First-principles data

In2AlN3 (P63mc) was studied in optB88-vdW, where its theoretical energy band gap equals 0.41 eV. AuCl4Ga (#12) (at 3 GPa) was studied in GLLB-SC, where its theoretical energy band gap equals 3.95 eV. Ga2SeTe (#187) was studied in HSE, where its theoretical energy band gap equals 0.74 eV. When GaTe0.5Se0.5 (alloy, monoclinic, C2/m) is measured, the band gap is 1.8 eV (nanostructure, photoluminescence). Cs2F6RbY (#225) was studied in rev-vdW-DF2, where its theoretical energy band gap equals 6.58 eV. antifluorite Mg2Pb was studied in HSE, where its theoretical energy band gap equals 0.23 eV. Within HSE06@PBE, beta-Ga2O3 (#12) (+4.5% uniaxial strain along [100], other dimensions held) is found to have a theoretical energy band gap of 3.62 eV. In experiments on unstrained Ga2O3 (monoclinic, C2/m), the band gap is 4.9 eV. Ru2FeNi (C2/m) (-1.2% biaxial strain in the (001) plane) was studied in GGA-PBEsol, where its theoretical energy band gap equals 0.00 eV. O2Si (#5) (+2% biaxial strain in the (001) plane, other dimensions held) was studied in DFT-LDA, where its theoretical energy band gap equals 6.37 eV. When unstrained O2Si (amorphous) is measured, the band gap is 9.1 eV. Within GW (G0W0 from PBE), C (Fd-3m) is found to have a theoretical energy band gap of 5.55 eV. Experimentally, it has a band gap of 5.4 eV (diamond, 298 K). Ge4SeSnTe4 (#160) was studied in GGA-PBEsol, where its theoretical energy band gap equals 0.42 eV. Within PW91, MnNiAlSn (F-43m) is found to have a theoretical energy band gap of 0.00 eV. AsBaFe2P (#107) (+3% biaxial strain in the (110) plane) was studied in PW91, where its theoretical energy band gap equals 0.00 eV. Cl3Mg3P (#221) was studied in PBE0, where its theoretical energy band gap equals 4.05 eV. AlInN2 (#156) (+1.5% biaxial strain in the (0001) plane, other dimensions held) was studied in GW (G0W0 from PBE), where its theoretical energy band gap equals 1.97 eV. Experimentally, Al0.5In0.5N (alloy, wurtzite, P63mc) has an optical gap of 2.56 eV (film, sputtered on sapphire, degenerate n-type 10^20-10^21 cm-3, Burstein-Moss shifted). CuO8SbTe2 (#6) (on the lattice of CuSbSe2O8) was studied in HSE (remark: doubtful: the step to a band edge, which was taken from another method's bands, may not hold here), where its theoretical energy band gap equals 0.43 eV. monoclinic AlNbO4 (C2/m) (-4.5% biaxial strain in the (001) plane) was studied in r2SCAN+rVV10, where its theoretical energy band gap equals 4.12 eV. Ga4Al4P7As (P3m1) (+1% uniaxial strain along [0001]) was studied in PBE0@PBE, where its theoretical energy band gap equals 2.47 eV. Within GGA-PBE, MgSe (#186) (+3.6% shear strain between [11-20] and [1-100]) is found to have a theoretical energy band gap of 2.47 eV. Experimentally, unstrained MgSe (zinc blende, F-43m) has a band gap of 4.05 eV (300 K). Within HSE06@PBE, O6SiSnZn2 (#146) is found to have a theoretical energy band gap of 4.03 eV. Within GW (G0W0 from PBEsol), Al2GaN4Sc (#156) (+0.75% biaxial strain in the (0001) plane) is found to have a theoretical energy band gap of 4.36 eV. AlBN2 (P-6m2) was studied in vdW-DF-C09, where its theoretical energy band gap equals 2.84 eV. Within GGA-PBE, Be3InPSb2 (#187) is found to have a theoretical energy band gap of 0.00 eV. Within GGA-PBEsol, Fe2HfO6Pb (#146) is found to have a theoretical energy band gap of 0.81 eV. Within HSE06@PBE, alpha-PbO2-type SnO2 (Pbcn) (-1% biaxial strain in the (010) plane) is found to have a theoretical energy band gap of 3.13 eV. As measured, SnO2 (Pbcn) has a band gap of 3.74 eV (film, optical transmission).